DFT results

1. AlB3P4 [Imm2]: PBE+D3(BJ) atomic volume 16.8 Å3/atom
2. InGaAsP [Pmm2]: TPSS atomic volume 24.7 Å3/atom
3. Sc2CuGa8 [P4/mmm]: PBE atomic volume 17.4 Å3/atom
4. copper disulfide (CuS2) [Pnnm]: PET-OMat-S (machine-learned potential) atomic volume 16.6 Å3/atom [experiment: CuS2 (P21): volume = 15.50 Å³/atom (293 K, diffraction)]
5. NaBH8O7 [P-1], -2% biaxial strain in the (001) plane: PBE+D3(BJ) atomic volume 8.2 Å3/atom [experiment: unstrained NaBH8O7 (P-1): volume = 8.69 Å³/atom (diffraction)]
6. KLiO [I4/mmm]: r²SCAN+D3(BJ)-ATM+SOC atomic volume 19.3 Å3/atom
7. AgNbO3 [Pm-3m]: PBE atomic volume 12.8 Å3/atom [experiment: AgNbO3 (Pbcm): volume = 12.15 Å³/atom (292 K, diffraction)]
8. Li2AuSn [F-43m], at 4.5 GPa: optB88-vdW atomic volume 16.6 Å3/atom [experiment: Li2AuSn (F-43m) at ambient pressure: volume = 16.68 Å³/atom (diffraction)]
9. ordered Ge0.375Si0.625 [Amm2]: PBEsol atomic volume 21.0 Å3/atom
10. NbPO5 [P4/nmm], -1% biaxial strain in the (001) plane: PBE atomic volume 12.5 Å3/atom [experiment: unstrained NbPO5 (P4/n): volume = 11.97 Å³/atom (diffraction)]
11. PbSnSeTe [P4/mmm], +1.5% biaxial strain in the (001) plane: LDA atomic volume 29.9 Å3/atom
12. CoPtCu6 [P-6m2]: EAM (force field) atomic volume 11.7 Å3/atom
13. ordered Si0.5Ge0.3Sn0.2 [R3m]: MACE-MPA-0 (machine-learned potential) atomic volume 23.9 Å3/atom
14. GaAl2As3 [P3m1]: LDA atomic volume 22.3 Å3/atom
15. cubic aluminum phosphide: PBE atomic volume 20.9 Å3/atom
16. Pt8GeSi7 [Pm], +1.5% biaxial strain in the (100) plane: SevenNet-0 (machine-learned potential) atomic volume 15.8 Å3/atom